MS2 predicts that Cu2ZnSiS4 in Pmn21 has an energy of formation of -0.52 eV/atom.

G0W0 from PBE gives rock-salt SrTe (lattice parameters and atomic positions from r2SCAN+rVV10) a theoretical band gap of 3.07 eV. Measurements on SrTe (Fm-3m) find a smallest direct gap of 3.6 eV (optical spectroscopy).

RPBE predicts that Sb2O3 in Fd-3m (remark: it relaxed far from the starting structure) has a lattice constant a of 13.162 Å. Measurements on Sb2O3 (Fd-3m) find a = 11.1 Å (senarmontite (cubic)).

G0W0 from r2SCAN gives 3C-SiC in F-43m (on the r2SCAN structure) a theoretical band gap of 2.57 eV. Experiment gives it a band gap of 2.2 eV (3C, 298 K).

r2SCAN+D4 predicts that Heusler-type Mn₃Si has an energy of formation of -0.24 eV/atom. Experimentally, it has a formation enthalpy of -103 kJ/mol (298 K).

optB88-vdW gives the lithium hydride LiH in #225 a lattice constant a of 4.003 Å. As measured, LiH (Fm-3m) has a = 4.083 Å (298 K, X-ray diffraction).

SCAN gives AuCd-type MoPt an energy of formation of -0.46 eV/atom.

BLYP predicts that Bi4Si3O12 in I-43d has a lattice constant a of 10.612 Å. Experiment gives it a = 10.278 Å (diffraction).